{"formula": "Cs2MgGe3Se8", "sg": "P212121", "xc": "revPBE", "remark": "it relaxed far from the starting structure", "volume [Å³/atom]": 39.1, "experiment": "volume 30.95 Å³/atom (293 K, diffraction)"}
{"formula": "Ni3Si", "sg": "Pm-3m", "xc": "rev-vdW-DF2", "bulk modulus [GPa]": 221}
{"formula": "Heusler Ni2NbGa", "xc": "MS2", "volume [Å³/atom]": 13.0}
{"formula": "heazlewoodite (nickel subsulfide)", "xc": "r2SCAN-L", "energy of formation [eV/atom]": -0.38, "experiment": "formation enthalpy -210 kJ/mol"}
{"formula": "orthorhombic copper germanate", "xc": "PBE+D3", "remark": "in its own antiferromagnetic order", "net moment [μB/atom]": 0.00}
{"formula": "cubic Laves phase GdRh2", "xc": "AM05", "volume [Å³/atom]": 17.3}
{"formula": "Ni2Si", "sg": "Pnma", "xc": "r2SCAN+D4", "bulk modulus [GPa]": 223, "experiment": "bulk modulus 147 GPa (Pbnm, third-order Birch-Murnaghan fit to 75 GPa, X-ray diffraction)"}
{"formula": "VOCl", "sg": "Pmmn", "case": "on the r2SCAN+U+rVV10 structure", "xc": "PBEsol with its own U and V", "spin moment of V [μB]": 1.53, "experiment": "ordered moment 1.3 μB (for V, roughly, at 2 K, by neutron diffraction, on a powder)"}
{"formula": "TbN", "sg": "Fm-3m", "xc": "r2SCAN0", "remark": "4f levels left out", "calculated least direct gap [eV]": 2.05}
{"formula": "copper zinc silicon sulfide (Cu2ZnSiS4)", "sg": "Pmn21", "xc": "r2SCAN+D3", "energy of formation [eV/atom]": -0.67}
{"formula": "Ba2GdInSe5", "sg": "Cmc21", "xc": "HSE06+D3", "calculated least direct gap [eV]": 2.03, "experiment": "band gap 2.24 eV (diffuse reflectance)"}
{"formula": "Re2P", "sg": "Pnma", "xc": "vdW-DF-cx", "volume [Å³/atom]": 13.6, "experiment": "volume 13.62 Å³/atom (diffraction)"}
{"formula": "scheelite-type BaWO4", "sg": "I41/a", "xc": "PBE", "calculated band gap [eV]": 4.71}
{"formula": "EuCd2P2", "sg": "P-3m1", "xc": "LAK", "lattice constant a [Å]": 4.402, "lattice constant c [Å]": 7.247, "experiment": "a = 4.325, c = 7.177 Å (trigonal CaAl2Si2-type, 298 K, XRD)"}
{"formula": "Fe2(SeO3)3", "sg": "P63/m", "xc": "r2SCANh", "lattice constant a [Å]": 7.918, "lattice constant c [Å]": 7.340, "experiment": "a = 7.872, c = 7.326 Å (single crystal, single-crystal X-ray diffraction)"}
{"formula": "Pb4V2O4(Se2O5)(SeO3)4", "sg": "Fdd2", "xc": "vdW-DF2", "energy of formation [eV/atom]": -1.43}
{"formula": "InSb2S4Cl", "sg": "C2/m", "xc": "rVV10", "energy of formation [eV/atom]": -0.55}
{"formula": "orthorhombic zinc germanium nitride", "xc": "optB86b-vdW", "lattice constant a [Å]": 5.474, "lattice constant b [Å]": 6.450, "lattice constant c [Å]": 5.220, "experiment": "a = 5.454, b = 6.441, c = 5.194 Å (diffraction, on the paper's own axes)"}
{"formula": "rocksalt silver fluoride", "xc": "revPBE+D3", "remark": "the same as its TO mode, since it is a metal in this method", "LO phonon at Γ [cm⁻¹]": 178, "experiment": "zone-centre LO phonon 9.6 THz, or 320 cm⁻¹ (NaCl structure)"}
{"formula": "AlB2-type holmium diboride", "xc": "PBE0", "energy of formation [eV/atom]": -0.65}
{"formula": "ceria (CeO2)", "sg": "Fm-3m", "xc": "HSE06+D3", "isotropic shear modulus [GPa]": 89.9, "isotropic Young's modulus [GPa]": 237, "isotropic Poisson's ratio": 0.319, "elastic constant C11 [GPa]": 417, "elastic constant C12 [GPa]": 120, "elastic constant C13 [GPa]": 120, "experiment": "shear modulus 82.7 GPa (cubic fluorite, ceramic, ultrasonic shear sound speed and XRD density), Young's modulus 215 GPa (polycrystal, nanoindentation), Poisson's ratio 0.311 (cubic), C11 403 GPa (fluorite, single crystal, 298 K), C12 105 GPa (fluorite, single crystal, 298 K)"}
{"formula": "TaNi3", "sg": "P21/m", "xc": "vdW-DF3-opt2", "volume [Å³/atom]": 12.1, "experiment": "TaNi3 (Pmmn): volume 12.22 Å³/atom (diffraction)"}
{"formula": "ilmenite FeTiO3", "sg": "R-3", "xc": "BLYP", "volume [Å³/atom]": 10.8, "experiment": "volume 10.53 Å³/atom (diffraction)"}
{"formula": "CaCu5-type lanthanum pentanickel", "xc": "r2SCAN", "lattice constant a [Å]": 4.955, "lattice constant c [Å]": 3.940, "experiment": "a = 5.016 Å (295 K, neutron powder diffraction)"}
{"formula": "mercury indium selenide (HgIn2Se4)", "sg": "I-4", "case": "structure from r2SCAN with the rVV10 vdW correction", "xc": "an optimally tuned hybrid with spin-orbit coupling", "calculated band gap [eV]": 1.53, "experiment": "band gap 1.58 eV (experimental column of Table 2)"}
{"formula": "La3CuGeSe7", "sg": "P63", "xc": "PBE", "lattice constant a [Å]": 10.805, "lattice constant c [Å]": 6.211, "experiment": "a = 10.62 Å (hexagonal)"}
{"formula": "molybdenum pentafluoride (MoF5)", "sg": "C2/m", "xc": "BLYP", "remark": "it relaxed far from the starting structure", "spin moment of Mo [μB]": 0.45}
{"formula": "scheelite-type lithium gadolinium fluoride", "xc": "r2SCAN+D3", "isotropic shear modulus [GPa]": 31.4, "isotropic Young's modulus [GPa]": 84.1, "isotropic Poisson's ratio": 0.338, "elastic constant C11 [GPa]": 119, "elastic constant C12 [GPa]": 59.2, "elastic constant C13 [GPa]": 67.0}
{"formula": "rocksalt chromium nitride", "sg": "Fm-3m", "xc": "HSEsol", "spin moment of Cr [μB]": 2.39, "experiment": "ordered moment 2.4 μB (for Cr, in the orthorhombic phase below the Néel point, by neutron diffraction)"}
{"formula": "cobalt monophosphide (CoP)", "sg": "Pnma", "xc": "revPBE+D3", "elastic constant C33 [GPa]": 373, "elastic constant C44 [GPa]": 133, "elastic constant C66 [GPa]": 148}
{"formula": "CaIrO3", "sg": "Cmcm", "xc": "revPBE+D3", "remark": "in its own antiferromagnetic order", "net moment [μB/atom]": 0.00, "experiment": "saturation moment per atom 0.008 μB (polycrystal, 5 K, SQUID magnetometry)"}
{"formula": "HoAu3", "sg": "Pmmn", "xc": "RPBE", "energy of formation [eV/atom]": -0.72}